Computed values

L21 SnZrPd2 was studied in LAK, where its average volume per atom equals 19 Å^3/atom. Ca2InNbO6 [P21/c] was studied in PBEsol (remark: of the electrons alone, at long wavelengths), where its real part of the refractive index equals 2.20 and its n_max − n_min equals 0.0333. CuCaP2O7 [P2_1/c] was studied in r²SCANh, where its calculated energy band gap equals 3.2 eV. Within LAK, AgGdGe [P-62m] is found to have a spin moment at the Gd site of 7.11 μB. PbBiO2Cl [Cmcm] was studied in HSE06+D3, where its calculated energy band gap equals 3.0 eV. Measurements on PbBiO2Cl (Cmcm) find an optical gap of 2.45 eV (at an unstated temperature, by diffuse reflectance, on a powder). CoB [Pnma] was studied in PBEsol, where its ΔHf equals -0.5 eV atom⁻¹. Ir3La [R-3m] was studied in revPBE, where its total magnetic moment per atom equals 0.0 μB/atom. FeSi-type AlPt was studied in BEEF-vdW, with its ensemble's spread, where its ΔHf equals -1.0 eV atom⁻¹. Experimentally, it has a formation enthalpy of -47.95 kcal/mol, or -1.04 eV/atom (298 K). C40 NbSi2 [P6222] was studied in rev-vdW-DF2, where its total magnetic moment per atom equals 0.0 μB/atom. Heusler InHfPd2 was studied in HSE06, where its lattice parameter a equals 6.552 Å. Experimentally, it has a = 6.53 Å (L2_1 Heusler, polycrystal, powder XRD). Within HSE06+D3, Cs4GeP4Se12 [Pca2_1] is found to have an average volume per atom of 30 Å^3/atom. Experimentally, it has a volume of 32.01 Å³/atom (293 K, diffraction). Within PBE0, alpha-tungsten carbide is found to have an isotropic shear modulus of 326 GPa, an E_iso of 780 GPa, a ν_iso of 0.197, an elastic stiffness coefficient c11 of 794 GPa, an elastic stiffness coefficient c12 of 254 GPa and an elastic stiffness coefficient c13 of 176 GPa. Experiment gives it a shear modulus of 282 GPa (hexagonal), a Young's modulus of 696 GPa (simple hexagonal), a Poisson's ratio of 0.22 (hexagonal), a C11 of 720 GPa (single crystal, ultrasonic pulse-echo), a C12 of 254 GPa (single crystal, ultrasonic pulse-echo) and a C13 of 267 GPa (single crystal).